| formula | space group | case | theory | remark | result | measured |
|---|---|---|---|---|---|---|
| BaNi3Ga2 | P-1 | - | r2SCAN | - | electronic density of states near the Fermi level (within about 0.4 eV) 0.657 states/eV per atom | - |
| Ni₂InSn | Pmm2 | neutral In vacancy (next to 2 In, 6 Ni and 1 Sn), 24-atom supercell, referenced to the pure elements | optB86b-vdW | doubtful: it includes the strain energy of another functional's geometry | defect formation enthalpy ΔH_f 1.65 eV | - |
| Ga3AlP3Sb | Amm2 | neutral Ga-on-Al antisite, 32-atom cell, from the pure elements | HSE06 | doubtful: it includes the strain energy of another functional's geometry | defect formation enthalpy ΔH_f 0.22 eV | - |
| EuAgP | P63/mmc | neutral N interstitial, 24-atom cell, from the pure elements | HSE06 | doubtful: it includes the strain energy of another functional's geometry | defect formation enthalpy ΔH_f 1.45 eV | - |
| La2Se3S | Imm2 | - | r2SCAN | - | alloy formation enthalpy from the Immm parent compounds LaSe₂ and LaS₂ 27.99 meV per atom | - |
| Nb3CoRh2 | C2/m | - | MACE-MPA-0 (machine-learned potential) | - | volume per atom 15.5 Å^3/atom | - |
| SrCaAg4Ge2S8 | P222 | - | HSE06 | - | median of the optical transition energies 6.840 eV; alloy formation enthalpy from the I222 parent compounds SrAg₂GeS₄ and CaAg₂GeS₄ 3.617 meV per atom | - |
| ZrTiSe2S2 | P2/m | - | LDA | - | electronic density of states near the Fermi level (within about 0.4 eV) 0.245 states/eV per atom | - |
| Mo₅Ag₂ | I4/mmm | - | MVS | - | electronic density of states near the Fermi level (within about 0.4 eV) 0.803 states/eV per atom | - |
| CaNi₄Al₈ | C2/m | neutral Al vacancy (14-fold site), supercell of 26 atoms | r2SCAN | - | electronic density of states near the Fermi level (within about 0.4 eV) 0.355 states/eV per atom | - |
| KRb3Li4Te4 | I4mm | - | PET-OMat-S (machine-learned potential) | - | bulk modulus B 18 GPa | - |
| InAl₃P₃Sb | R3m | (11-20) facet, 4.1 Å thin film | PBEsol | - | valence band maximum below the vacuum level 5.65 eV | - |
| HfPdSi | Pnma | - | PBEsol | - | volume per atom 15.7 Å^3/atom | volume = 16.05 Å³/atom (diffraction) |
| YI3 | - | sheet | PBEsol | - | calculated widest gap in the density of states around E_F 1.952 eV; calculated E_LUMO − E_HOMO 1.952 eV | - |
| FeNb₂O₆ | C2/m | (0 0 1) facet, 11.9 Å thin film | HSE06 | - | calculated band gap E_g 3.07 eV | bulk FeNb2O6 (columbite, Pbcn): optical gap = 2.08 eV (Fe2+ to Nb5+ charge-transfer transition) |
| ScAgSe₂ | P-3m1 | (10-10) facet, 16.7 Å thin film | LDA | - | valence band maximum below the vacuum level 5.62 eV | - |